DFT results

DFT-PBEsol predicts that Mg2TiSe4 (space group Fd-3m) (at 1.5 GPa) has a volume of 22.6 Å³/atom.

DFT-r2SCAN gives AlB2-type YB2 (space group P6/mmm) a volume of 12.1 Å³/atom. Experiment gives it a volume of 12.12 Å³/atom (diffraction).

DFT-r2SCAN gives Sr₂CuZnO₄ (space group P4/mmm, tetragonal) a volume of 15.8 Å³/atom.

DFT-PBEsol gives Lu₂InGe (space group Amm2, orthorhombic) a volume of 23.0 Å³/atom.

DFT (LDA) gives MgGa₂SiN₄ (space group I4̄2m, tetragonal) (at 6 GPa) a volume of 10.6 Å³/atom.

MS0 gives Cs₃AgO₂ (space group Ibam, orthorhombic) a volume of 30.5 Å³/atom.

DFT-HSE06 gives Pb₂SnS₃ (space group Immm, orthorhombic) (+0.5% (010) biaxial strain) a volume of 26.2 Å³/atom.

PET-MAD-S 1.6 (machine-learned potential) gives RbIn₂BiI₆ (space group R3, rhombohedral) a volume of 48.1 Å³/atom.

DFT-PBEsol predicts that Sn4SSe2Te (space group P4/mmm) has a volume of 26.9 Å³/atom.

r²SCAN+SOC predicts that Pd₃Au (space group I4/mmm, tetragonal) (at 4 GPa) has a volume of 15.2 Å³/atom.

WC predicts that Hf₂CN (space group Pnnm, orthorhombic) has a volume of 11.9 Å³/atom.

DFT-r2SCAN gives Ga₅PBi₃Sb (space group Imm2, orthorhombic) a volume of 28.8 Å³/atom.